With DFT (r2SCAN), we obtain for the (101) orthorhombic Ta2Ge surface (space group Pnma, orthorhombic) an E_surf of 2.26 J/m2.

With r²SCAN+rVV10, we obtain for the (101) tetragonal ordered CuGa0.5Al0.5Se2 surface (space group I-4, tetragonal) an electron affinity χ from a semilocal functional of 4.04 eV and an ionisation energy I at the semilocal level of 5.20 eV.

With DFT (r2SCAN), we obtain for tetragonal SmCo2Si2 (space group I4/mmm, tetragonal) a formation energy per atom of -0.73 eV/atom.

Calculations on monoclinic NbNi4Rh (space group Cm, monoclinic) with DFT (r2SCAN) (remark: the magnetic order is undecided) yield a largest atom-resolved magnetic moment of 0.58 μB, a saturation magnetization of 0.23 T, a Fermi-level spin polarization magnitude of 50 % and an energy by which FM order is favored over the best competing order of 4 meV per magnetic atom.

With BEEF-vdW, on RPBE's structures, we obtain for the (102) surface of Ta5GeB2 (space group I4/mcm) (slab: large) an energy of adsorption E_ad of hydrogen at the BEEF-vdW level of -1.02 eV.

Calculations on trigonal bismuth(III) fluoride (space group P-3c1, trigonal) with r²SCAN0 yield a cell volume per atom of 12.6 Å³ per atom. Experimentally, BiF3 (Fm-3m) has a volume of 12.10 Å³/atom (295 K, diffraction).

With r²SCAN+U, we obtain for orthorhombic MgV2O5 (space group Pmmn, orthorhombic) a cell volume per atom of 11.6 Å³ per atom.

With DFT (r2SCAN), we obtain for cubic Ce3Ni6Si2 (space group Im-3m, cubic) a largest atom-resolved magnetic moment of 0.48 μB, a saturation magnetization of 0.21 T, a Fermi-level spin polarization magnitude of 91 % and an energy by which FM order is favored over the best competing order of 19 meV per magnetic atom.